Simulation summary

At the MACE-MPA-0 (machine-learned potential) level, La2ScAlO6 in Fm-3m shows a volume of 12.1 Å³/atom.
According to PBE, CdHgZnTe3 in Cc has a volume of 33.8 Å³/atom.
According to GFN1-xTB (tight binding), ordered WS0.75Se1.25 in P3m1 (uniaxially strained by +2.25% along [0001]) has a volume of 18.5 Å³/atom.
According to SevenNet-0+D3(BJ) (machine-learned potential), ordered Mg0.5Cd0.5Ga2O4 in F-43m ((001) biaxial strain, ε = -1%) has a volume of 11.1 Å³/atom.
According to PBEsol, ordered In0.2Ga0.8P0.2Sb0.8 in R3m ((10-10) biaxial strain, ε = +1%) has a volume of 28.4 Å³/atom.
At the PET-MAD-S 1.6 (machine-learned potential) level, ordered Sn0.25Ge0.25Si0.5O2 in P1 ((001) biaxial strain, ε = -0.5%) shows a volume of 15.1 Å³/atom.
At the PBE level, TiTaMo4 in Amm2 (+1.6% uniaxial strain along [001]) shows a volume of 16.2 Å³/atom.
According to PBE+D4, LaBiAl2O6 in R32 has a volume of 10.9 Å³/atom.
At the PBEsol level, GaBN2 in R3m shows a volume of 8.6 Å³/atom.
According to WC, Sr2TiSnO6 in P4/mmm (at 4 GPa) has a volume of 12.5 Å³/atom.
According to rev-vdW-DF2, CdPSe3 in R-3 has a volume of 25.0 Å³/atom.
According to PBEsol, CsLaTe2 in R-3m has a volume of 41.7 Å³/atom.
According to PBEsol+U, Cu3In2ScO6 in P-3m1 has a volume of 13.3 Å³/atom.
According to r²SCAN, ordered In0.5Ga0.5Te in I4/mcm ((001) biaxial strain, ε = +3.6%) has a volume of 32.7 Å³/atom.
According to PBEsol, CsVBr3 in P63/mmc ((10-10) biaxial strain, ε = +4.5%) (remark: not the ground state) has a volume of 32.8 Å³/atom. In experiments on unstrained CsVBr3 (P63/mmc), the volume is 31.36 Å³/atom (diffraction).
According to PBE, Mo2ZrN3 in P-3m1 ((0001) biaxial strain, ε = -2%) has a volume of 10.5 Å³/atom.
At the LDA level, CuBiSCl2 in Cmcm shows a volume of 20.4 Å³/atom. Experiment gives it a volume of 21.81 Å³/atom (diffraction).
According to r²SCAN, gamma-Nb5Si3 has a volume of 16.2 Å³/atom. Experiment gives Nb5Si3 (I4/mcm) a volume of 16.03 Å³/atom (diffraction).
According to PBEsol, Be3ZnO4 in I-42m ((001) biaxial strain, ε = +1.5%) has a volume of 8.1 Å³/atom.
According to MACE-MPA-0 (machine-learned potential), Au2CuGe3 in P-3m1 ((0001) biaxial strain, ε = +0.75%) has a volume of 19.0 Å³/atom.
According to r²SCAN+D3(BJ), ordered Hf0.5Zr0.25Ti0.25O2 in I-4 ((100) biaxial strain, ε = +2.4%) has a volume of 11.2 Å³/atom.
According to PBEsol, Cd2ZnS3 in I-4m2 has a volume of 22.8 Å³/atom.
At the PBE+D3(BJ) level, V3ReS6Se2 in P3m1 shows a volume of 16.9 Å³/atom.
According to PET-OMAD-S (machine-learned potential), BaSrTi2O6 in I4mm has a volume of 12.3 Å³/atom.
According to PBEsol, Rh2O3(II)-type Al2O3 has a volume of 8.4 Å³/atom. Experiment gives Al2O3 (R-3c) a volume of 8.47 Å³/atom (diffraction).
At the PBE level, ordered Si1.5Ge1.5N4 in Pm ((001) biaxial strain, ε = +1%) shows a volume of 11.8 Å³/atom.
At the SevenNet-0+D3(BJ) (machine-learned potential) level, ordered Rb0.5Li0.5TaO3 in Fm-3m (at a pressure of 2.5 GPa) shows a volume of 12.6 Å³/atom.
At the PBE level, Pt3NiSi4 in Pm ((001) biaxial strain, ε = +3%) shows a volume of 15.0 Å³/atom.
At the r²SCAN level, InAgO in P4/mmm shows a volume of 17.4 Å³/atom.
At the PBEsol level, Ta2NbSi6 in C222 shows a volume of 14.3 Å³/atom.
At the PBE level, Mo3P in I-42m ((001) biaxial strain, ε = +1%) shows a volume of 14.8 Å³/atom. When unstrained Mo3P (I-42m) is measured, the volume is 14.46 Å³/atom (173 K, diffraction).
According to PET-MAD-S 1.6 (machine-learned potential), ReGe2 in I4/mmm has a volume of 14.8 Å³/atom.